Rb₂HfAs₂ in Ibam by GGA-PBE => volume 37.3 Å³ per atom
PaXeF₉ in P1 by r²SCAN+D4 => volume 15.2 Å³ per atom
C₅H₂NBrCl₄ in P1 by r²SCAN+rVV10 => volume 17.9 Å³ per atom
rock-salt KF by r²SCAN+U => volume 18.8 Å³ per atom [experiment: volume 19.11 Å³/atom (diffraction)]
La₂TeBr₂ in R3̄m by r²SCAN+rVV10 => volume 34.1 Å³ per atom
ScHfN₂ in R3̄m by r²SCAN => volume 11.5 Å³ per atom
CrVO₃ in P1 by r²SCAN+rVV10 => volume 9.7 Å³ per atom
V₃Cr₂B₂C₃ in Cmmm by r²SCAN => volume 8.7 Å³ per atom
ScVNi2Sb2 in R3m by r²SCAN => volume 17.9 Å³ per atom
NaPO₃ in P1̄ by r²SCAN0 => volume 12.4 Å³ per atom [experiment: NaPO3 (P21/c): volume 13.00 Å³/atom (diffraction)]
CuZrF₆ in P1̄ by r²SCAN => volume 14.3 Å³ per atom
TlAgSe in P213 by r²SCAN+rVV10 => volume 26.6 Å³ per atom [experiment: TlAgSe (Pnma): volume 25.11 Å³/atom (diffraction)]
Bi₃Al₂Te₃I₂Br₇ in Cm by rev-vdW-DF2 => volume 36.7 Å³ per atom
Be₂TiO₄ in R3̄ by HSE => volume 9.8 Å³ per atom
NaLuPb in P63/mmc by r²SCAN => volume 25.9 Å³ per atom
BaSrI₄ in P6̄ by r²SCAN+rVV10 => volume 39.2 Å³ per atom